PET-OMat-S+D3(BJ) (machine-learned potential) gives CdI2-type HfS2 a volume of 21.5 Å³/atom.

PET-OMat-S (machine-learned potential) gives TiSiO4 [Cmmm] a volume of 9.4 Å³/atom.

PET-OMat-S (machine-learned potential) gives NiAuSi4 [P4/mmm] (at 4.5 GPa) a volume of 15.4 Å³/atom.

When Li (Im-3m) is measured, the volume is 21.61 Å³/atom (293 K, diffraction). r2SCAN predicts that body-centered cubic Li has a volume of 21.1 Å³/atom.

GFN1-xTB (tight binding) gives Mo3ReS8 [P-6m2] (at 6 GPa) (remark: doubtful: it relaxed to a cell whose proportions differ from the given one's by over 8%) a volume of 16.2 Å³/atom.

PBEsol gives CuZr [Cm] (-1% biaxial strain in the (001) plane) a volume of 16.8 Å³/atom.

In the lab, CaB2SnO6 (R-3) at ambient pressure shows a volume of 10.96 Å³/atom (diffraction). PBEsol predicts that CaB2SnO6 [R-3] (at 3 GPa) has a volume of 10.8 Å³/atom.

PBEsol gives HfZr3O8 [P-4m2] (-1.5% biaxial strain in the (001) plane) a volume of 10.8 Å³/atom.